tetranickel nitride (space group P-43m, cubic) was studied in MACE-MPA-0 (machine-learned potential), where its bulk modulus B equals 169 GPa.
SnZrGe2Si2N8 (space group Pm, monoclinic) (+1.5% (010) biaxial strain) was studied in PBE, where its atomic volume equals 13.7 Å^3/atom.
Within PBE+D3(BJ), BiSb3Se3Te3 (space group Cm, monoclinic) is found to have a lattice parameter along the a axis of 14.81 Å, a b of 4.126 Å, a unit-cell parameter c of 9.545 Å, a theoretical density of 6.811 g/cm^3, an average distance from each atom to its closest neighbor of 2.791 Å and a β (conventional cell) of 93.70 deg.
YbGeP2 (space group P3m1, trigonal) was studied in PET-OMat-S (machine-learned potential), where its atomic volume equals 25.3 Å^3/atom.
NiPd (space group Pm-3m, cubic) was studied in revPBE, where its total magnetic moment per atom equals 0.54 μB per atom.
Within PET-OMat-S (machine-learned potential), AlWCo6 (space group P4/mmm, tetragonal) is found to have a bulk modulus B of 193 GPa.
cubic thallous iodide was studied in LDA, where its calculated band gap equals 1.46 eV. Experiment gives TlI (Cmcm) a band gap of 2.79 eV.
Within HSE03, Au3TaSe2Te2 (space group Cmm2) is found to have a calculated minimum direct band gap of 1.835 eV.
ordered W1.5Mo1.5BP (space group Amm2, orthorhombic) was studied in LDA, where its atomic volume equals 12.4 Å^3/atom.
Within PET-OMat-S (machine-learned potential), ZrPtSn (space group F-43m) is found to have an atomic volume of 21.9 Å^3/atom.
Within PBE, Sc5N4P (space group I4/m, tetragonal) (+0.75% (001) biaxial strain) is found to have an atomic volume of 13.1 Å^3/atom.
Within LDA, NbPbS2 (space group P63/mmc) is found to have an elastic stiffness constant C44 of 7.21 GPa and a Voigt-Reuss-Hill Poisson ratio ν_VRH of 0.346.
Within PBE, MnPtIn (space group P63/mmc, hexagonal) is found to have an atomic volume of 17.5 Å^3/atom.
ordered Hf0.25Zr0.75O2 (space group R-3m, rhombohedral) was studied in r2SCAN, where its atomic volume equals 10.9 Å^3/atom.
ordered Ge1.5Si1.5N4 (space group P-6, hexagonal) (-1.5% (0001) biaxial strain) was studied in PBE0@PBE, where its calculated band gap equals 5.65 eV.
α-titanium (space group P63/mmc, hexagonal) was studied in r2SCAN, where its elastic stiffness constant C13 equals 78.46 GPa, its elastic stiffness constant C33 equals 202.0 GPa, its elastic stiffness constant C44 equals 52.18 GPa, its Voigt-Reuss-Hill Poisson ratio ν_VRH equals 0.297, its polycrystalline longitudinal sound velocity equals 6.503 km s⁻¹ and its polycrystalline shear wave velocity equals 3.493 km s⁻¹. Experimentally, it has a C13 of 69 GPa (hcp), a C33 of 189.4 GPa (hcp, single crystal, 73 K), a C44 of 46.7 GPa (hcp), a Poisson's ratio of 0.34 (hcp), a longitudinal speed of sound of 6.1 km/s (isotropic) and a transverse speed of sound of 3.12 km/s (at room temperature).
Within PBE, L11 NiCu (space group R-3m, rhombohedral) (remark: doubtful) is found to have a D(E) averaged from about 0.2 eV below to about 0.2 eV above E_F of 0.854 states/eV per atom.
MnZn5Te6 (space group P3m1, trigonal) was studied in PET-OMat-S (machine-learned potential), where its ΔE_f equals -0.41 eV atom⁻¹.
K2Li2OI2 (space group I4/mmm, tetragonal) was studied in PBEsol, where its theoretical density equals 2.994 g/cm^3, its average distance from each atom to its closest neighbor equals 2.306 Å, its lattice parameter along the a axis equals 5.506 Å, its unit-cell parameter c equals 13.24 Å and its mean bond length between the K site and its 2 nearest neighbours equals 2.753 Å.
ordered Zr0.5Ti0.5Si0.5Ge0.5 (space group Pmmm, orthorhombic) was studied in BLYP, where its D(E) averaged from about 0.2 eV below to about 0.2 eV above E_F equals 0.515 states/eV per atom.
VCo3N (space group Pm-3m) (+0.5% biaxial strain in the (001) plane) was studied in PBEsol, where its D(E) averaged from about 0.2 eV below to about 0.2 eV above E_F equals 1.145 states/eV per atom, its spin polarisation in the vicinity of the Fermi level equals 36.30 % and its maximum local spin moment equals 1.283 μ_B.
Within LDA, a two-dimensional crystal of Sb2SeTe2 (remark: without LO-TO splitting) is found to have an ω_max(Γ) of 189 cm-1.
HfTiVN3 (space group P-3m1, trigonal) (P-3m1-type order, 33% pairs of dissimilar atoms) was studied in PBEsol, where its D(E) averaged from about 0.4 eV below to about 0.4 eV above E_F equals 0.499 states/eV per atom and its energy relative to the ordered P3m1 structure equals -1.319 meV/atom.
Within RPBE, a two-dimensional crystal of ZrSnSe4 (uniaxially strained in-plane by +2.4%, normal to a shortest lattice vector) is found to have an electron work function of 5.86 eV.
Within PBEsol, Nb2ZrPdSi4 (space group Pm, monoclinic) (keeping the Nb2TiPdSi4 lattice) is found to have a D(E) averaged from about 0.2 eV below to about 0.2 eV above E_F of 0.370 states/eV per atom.
Within LAK, Cu2SnWO6 (space group R-3) (remark: doubtful) is found to have a hole effective mass (harmonic mean over directions) of 4.268 m₀.
ordered CdSe0.5Te0.5 (space group P3m1, trigonal) was studied in PET-OMat-S (machine-learned potential), where its ΔE_f equals -0.53 eV atom⁻¹.
Within PBE+D3(BJ), Cd2PbZnO4 (space group Amm2, orthorhombic) (6 GPa) is found to have a lattice parameter along the a axis of 4.669 Å, a b of 6.967 Å, a unit-cell parameter c of 6.548 Å, a theoretical density of 8.752 g/cm^3, an average distance from each atom to its closest neighbor of 2.216 Å and a mean bond length between the Pb site and its 4 nearest neighbours of 2.372 Å.
ordered K0.5Na0.5Cl (space group P-3m1, trigonal) was studied in PBE, where its static k value equals 6.3.
TaCrC2 (space group P-6m2, hexagonal) was studied in MACE-MPA-0 (machine-learned potential), where its Hill-averaged shear modulus G_H equals 42.49 GPa, its Young's modulus E in the Hill approximation equals 117.6 GPa and its Voigt-Reuss-Hill Poisson ratio ν_VRH equals 0.383.
ordered Hg0.5Zn0.5SnO2 (space group P4/nmm, tetragonal) was studied in rVV10, where its atomic volume equals 16.5 Å^3/atom.
vanadium(III) nitride (space group P63/mmc, hexagonal) ((0001)-plane biaxial strain: -3%, cell clamped out of plane) was studied in PET-OMat-S (machine-learned potential) (remark: without LO-TO splitting), where its ω_max(Γ) equals 699 cm-1.